DFT results

Formula; Symmetry; Case; Functional; Remark; Result; lab value
VMo2C2; R-3m, no. 166; -; SevenNet-l3i5 (machine-learned potential); -; average volume per atom 11.4 Å³/atom; -
PdPtB; Fdd2, no. 43; -; PET-MAD-S 1.6 (machine-learned potential); -; formation enthalpy -0.31 eV per atom; -
corundum-type vanadium sesquioxide; R-3c, no. 167; -; SCAN; -; "density of electronic states g(E) within roughly 0.2 eV on either side of the Fermi level 0.405 states/eV per atom; DOS spin polarization near EF 100 %; largest atomic spin magnetic moment 1.889 Bohr magnetons"; ordered moment 1.2 μB (for V)
RuCo2Ni2Al5; R3m; -; PBEsol+DMFT; -; "long-time d-shell moment in the paramagnet (maximum over sites) 0.452 Bohr magnetons; largest instantaneous d-shell magnetic moment 1.357 Bohr magnetons; quasiparticle mass renormalization 1.509"; -
stannite Cu2CdSnS4; I-42m; +1% uniaxial strain along [100]; vdW-DF-cx; -; "E_strained − E_unstrained 0.716 meV atom⁻¹; uniaxial stress (tension positive) 0.351 GPa"; -
TiMoPdSi3; Amm2; -; MACE-MPA-0 (machine-learned potential); -; average volume per atom 14.9 Å³/atom; -
NbPdSi; Pnma, no. 62; -2.4% biaxial strain in the (010) plane; HSE06; doubtful: the average over energy may be far from the value at the Fermi level itself, and can even change the other way; density of electronic states g(E) within roughly 0.4 eV on either side of the Fermi level 0.407 states/eV per atom; -
RuGe; C2/m; -; PBEsol; -; formation enthalpy -0.12 eV per atom; -
C13H16Ru; P-1, no. 2; at 2 GPa; r2SCAN+rVV10; -; computed minimum direct band gap 3.454 eV; -
V4ZnSnC2; P-6m2, no. 187; -; r²SCAN; -; average volume per atom 12.6 Å³/atom; -
Ag2HfSO6; Fm-3m, no. 225; at 5 GPa; r²SCAN; -; average volume per atom 10.2 Å³/atom; -
cubic barium disilicide; -; +1.2% biaxial strain in the (001) plane; HSE06; -; "computed minimum direct band gap 0.377 eV; E_strained − E_unstrained 2.235 meV atom⁻¹; mean in-plane stress σ∥ (positive = tensile) 1.214 GPa"; BaSi2 (Pnma): smallest direct gap 1.39 eV (film, 500 nm, 295 K, direct absorption edge from photocurrent spectrum)
BaSr2RuSb2O6; P3m1, no. 156; +3% biaxial strain in the (0001) plane; PET-MAD-S 1.6 (machine-learned potential); -; "E_strained − E_unstrained 14.26 meV atom⁻¹; mean in-plane stress σ∥ (positive = tensile) 4.500 GPa"; -
chromium diarsenide; P-6m2, no. 187; -; vdW-DF; -; bulk modulus B0 75 GPa; -
Y6CuAuAl4; I4/mmm, no. 139; -; r²SCAN; -; average volume per atom 23.1 Å³/atom; -
Ca2GeTe4; P2_1/m, no. 11; -; PBEsol; -; density of electronic states g(E) within roughly 0.4 eV on either side of the Fermi level 0.160 states/eV per atom; -